| Compound | Symmetry | Functional | Bulk modulus [GPa] | measured |
|---|---|---|---|---|
| pyrite-type AuSb2 | - | DFT-r2SCAN | 81 | - |
| LaZnAl | C2/m | DFT-r2SCAN | 56 | - |
| rubidium sodium holmium iodide RbNa2HoI6 | C2, monoclinic | r2SCAN+rVV10 | 9 | - |
| cesium titanium oxide Cs2Ti2O5 | C2/m, monoclinic | DFT-r2SCAN | 59 | - |
| niobium palladium silicide NbPdSi | Pnma, orthorhombic | DFT-r2SCAN | 209 | - |
| O16P3VZn6 | P1, triclinic | DFT-r2SCAN | 73 | - |
| erbium rhodium copper boride ErRh2CuB | P4/mmm, tetragonal | DFT-r2SCAN | 178 | - |
| lithium copper oxide LiCuO | I4/mmm, tetragonal | r2SCAN+U+rVV10 | 83 | - |
| LiLa2Sn6 | Cmmm | DFT-r2SCAN | 54 | - |
| O6Rb2TeTi | Fm-3m, cubic | r2SCAN+rVV10 | 170 | - |
| lead rhodium telluride PbRhTe | P2_1/c, monoclinic | DFT-r2SCAN | 89 | - |
| ordered Hf2In2.5Al0.5 | P4/m, tetragonal | DFT-r2SCAN | 102 | - |
| Ga2K2O7Sb2 | P-3m1, trigonal | DFT-r2SCAN | 49 | - |
| vanadium tungsten oxide V2WO8 | Cm, monoclinic | DFT-r2SCAN | 95 | - |
| tantalum nitride Ta5N6 | P6_3/mcm, hexagonal | DFT-PBEsol | 313 | bulk modulus 287 GPa (powder, synchrotron XRD in a diamond anvil cell to 41 GPa) |
| Ba2TaS4 | I4/mmm | r2SCAN+rVV10 | 71 | - |